DFT results

[RPBE] Cu₃In₂AlO₆ (space group C2/m, #12), +4.5% [001] uniaxial strain: calculated minimum vertical band gap = 1.143 eV
[GGA-PBEsol] KLiTe (space group P4/nmm, #129), biaxially strained by +3% in the (001) plane, cell otherwise fixed: strain-induced change in total energy = 7.222 meV atom⁻¹, mean in-plane stress σ∥ (positive = tensile) = 1.306 GPa
[GGA-PBE] Si₅C₃Ge₂ (space group I4̄m2, #119), +1.2% [001] uniaxial strain: volume per atom = 14.2 Å^3/atom
[LDA] ScInAlN₃ (space group C2/m, #12), (100)-plane biaxial strain: -3.6%: distance from N to its farthest first-shell neighbor = 2.497 Å, strain perpendicular to the (100) plane = 3.406 %
[WC] TlReS4 (space group I41/amd): calculated VBM–CBM gap = 0.77 eV
[GGA-PBEsol] La₂MnTi₃O₁₀ (space group I4̄m2, #119): volume per atom = 12.3 Å^3/atom
[r²SCAN] Ga3P2As (space group P3m1): volume per atom = 21.3 Å^3/atom
[HSE06@PBE] BaSrPdO₃ (space group Imm2, #44): calculated VBM–CBM gap = 2.12 eV
[LDA] Co3Cu3Sn2 (space group R-3m) (remark: doubtful: it includes the strain energy of another functional's geometry): heat of formation = 0.08 eV/atom
[GGA-PBEsol] GeSnS₂Se₂, free-standing 2D crystal, uniaxial strain εxx = -1.2%, x ∥ shortest lattice vector (remark: doubtful: the gap is so narrow that the bands may be inverted): hole eff. mass (directional harmonic avg.) = 0.393 m₀
[GGA-PBEsol] Ti2HgN2 (space group P4mm), at 10 GPa: calculated VBM–CBM gap = 0.00 eV
[MACE-MPA-0 (machine-learned potential)] NbW₂MoC₄ (space group Cmm2, #35): K0 = 404 GPa
[rev-vdW-DF2] TaMoS₄ (space group P6̄m2, #187): volume per atom = 18.5 Å^3/atom
[GGA-PBE] SnGe3 (space group R3m), +4.5% shear strain between [0001] and [1-100]: nearest-neighbor distance averaged over all atoms = 2.544 Å, shortest Ge–neighbor distance in the first coordination shell = 2.494 Å, distance from Ge to its farthest first-shell neighbor = 2.693 Å
[PET-OMat-S (machine-learned potential)] AgCu₂Al (space group P6̄m2, #187): C44 = 37.08 GPa, Hill-averaged Poisson ratio = 0.340, longitudinal sound velocity vl (polycrystalline) = 4.586 km s⁻¹, transverse wave speed cT in a polycrystalline solid = 2.257 km s⁻¹, θD^el = 311.3 K
[HSE] CsMnI₃ (space group P6₃/mmc, #194), biaxially strained by +3% in the (0001) plane, cell otherwise fixed: calculated minimum vertical band gap = 4.002 eV, maximum spin magnetic moment on a single atom = 4.523 μ_B; vs experimental value: unstrained CsMnI3 (P63/mmc): ordered moment = 3.7 μB (for Mn, at a low temperature, by neutron scattering)
[GW (G0W0 from PBE)] NaLi₃H₄ (space group Pmmm, #47), (100)-plane biaxial strain: -1.5%: calculated minimum vertical band gap = 5.537 eV
[GGA-PBE] TiSiO₄ (space group P3̄m1, #164): heat of formation = -2.86 eV/atom
[SevenNet-l3i5 (machine-learned potential)] IrCoSi₄ (space group R3̄m, #166): lowest ω_opt(Γ) (< 0 if imaginary) = 87.42 1/cm
[GGA-PBE] MoO2 (space group Pbcn), at 5 GPa: volume per atom = 10.8 Å^3/atom; vs experimental value: MoO2 (P21/c) at ambient pressure: volume = 10.96 Å³/atom (diffraction)
[GGA-PBE] MgZnAl₄O₈ (space group F4̄3m, #216), biaxially strained by +3.6% in the (001) plane, cell otherwise fixed: nearest-neighbor distance averaged over all atoms = 1.959 Å, shortest O–neighbor distance in the first coordination shell = 1.945 Å, distance from O to its farthest first-shell neighbor = 2.030 Å
[HSE] ScAlN₂ (space group P4/mmm, #123), (100)-plane biaxial strain: -1.5%: calculated minimum vertical band gap = 1.731 eV
[PBE+D3] Sb₂STe₂, free-standing 2D crystal (remark: doubtful): IP = 6.20 eV
[GGA-PBEsol] WRe₃B₈ (space group Imm2, #44), biaxially strained by +2.4% in the (001) plane, cell otherwise fixed (remark: doubtful): strain-induced change in total energy = 28.52 meV atom⁻¹